First-principles data

[revPBE+D3(BJ)] MgSn2O3 (space group Cmc21) (remark: doubtful: it includes the strain energy of another functional's geometry): heat of formation = -1.58 eV per atom
[r2SCAN+rVV10] BiGaO3 (space group R32, rhombohedral) (remark: doubtful: it includes the strain energy of another functional's geometry): heat of formation = -1.53 eV per atom
[DFT-PBEsol] In4Ga3BAl2Sb10 (space group C2): heat of formation = 0.01 eV per atom
[DFT-r2SCAN] In3GaSb4 (space group P-43m): heat of formation = -0.23 eV per atom
[DFT-r2SCAN] InGa5P6 (space group P3m1) (remark: doubtful: it includes the strain energy of another functional's geometry): heat of formation = -0.46 eV per atom
[DFT-PBEsol] cadmium metatitanate (space group R32, rhombohedral): heat of formation = -2.28 eV per atom; vs lab value: CdTiO3 (phase not stated): formation enthalpy = -1231.8 kJ/mol (298 K)
[PBE+D3(BJ)] GaSe (space group P-6m2): heat of formation = -0.56 eV per atom; vs lab value: formation enthalpy = -159 kJ/mol (298 K)
[MS2] vacancy-ordered double perovskite rubidium hexachlorostannate(IV) (remark: doubtful: it includes the strain energy of another functional's geometry): heat of formation = -1.66 eV per atom; vs lab value: formation enthalpy = -1529 kJ/mol (powder, 298 K, solution calorimetry)
[DFT-r2SCAN] WTiO4 (space group Imm2) (remark: doubtful: it includes the strain energy of another functional's geometry): heat of formation = -2.46 eV per atom
[DFT (LDA)] BeGa2O4 (space group P21/m, monoclinic): heat of formation = -2.36 eV per atom
[MACE-MPA-0 (machine-learned potential)] Ga2B3N2P3 (space group Cm, monoclinic): heat of formation = -0.18 eV per atom
[MACE-MPA-0+D3(BJ) (machine-learned potential)] Mg2HfZrTi2O10 (space group Cm, monoclinic): heat of formation = -3.30 eV per atom
[PBE+D4] Cu3Au-type AuAg3 (remark: doubtful: it includes the strain energy of another functional's geometry): heat of formation = -0.05 eV per atom
[DFT-PBEsol] PtNiSi2 (space group Pmn21) (remark: doubtful: it includes the strain energy of another functional's geometry): heat of formation = -0.63 eV per atom
[PBE+D3(BJ)] ordered WS1.75Te0.25 (space group Cm, monoclinic), 2D slab, number of layers: 1: heat of formation = -0.72 eV per atom
[r2SCAN+rVV10] ordered Sn0.5Ge0.5Se2 (space group P2/m, monoclinic) (remark: doubtful: it includes the strain energy of another functional's geometry): heat of formation = -0.29 eV per atom
[MS2] ordered Sn0.25Si0.75O2 (space group P2, monoclinic) (remark: doubtful: it includes the strain energy of another functional's geometry): heat of formation = -2.46 eV per atom
[PET-OMat-S (machine-learned potential)] RbC8 (space group P6/mmm): heat of formation = -0.16 eV per atom; vs lab value: RbC8 (Fddd): formation enthalpy = -11.6 kcal/mol (298 K)
[DFT-r2SCAN] tin(IV) oxide (space group P3221, trigonal): heat of formation = -1.47 eV per atom; vs lab value: SnO2 (rutile, P42/mnm): formation enthalpy = -138.8 kcal/mol, or -2.006 eV/atom
[DFT-PBE] W3S4Se2 (space group Cm, monoclinic) (remark: doubtful: it includes the strain energy of another functional's geometry): heat of formation = -0.72 eV per atom
[DFT (LDA)] InAlAsSb (space group R3m, rhombohedral) (remark: doubtful: it includes the strain energy of another functional's geometry): heat of formation = -0.15 eV per atom
[MACE-MPA-0 (machine-learned potential)] Sr2PdO3 (space group Immm, orthorhombic): heat of formation = -2.18 eV per atom
[PW91] MgAg2 (space group Cmcm, orthorhombic) (remark: doubtful: it includes the strain energy of another functional's geometry): heat of formation = -0.19 eV per atom
[PBE+D3] BaPSe3 (space group P21/c) (remark: doubtful: it includes the strain energy of another functional's geometry): heat of formation = -1.06 eV per atom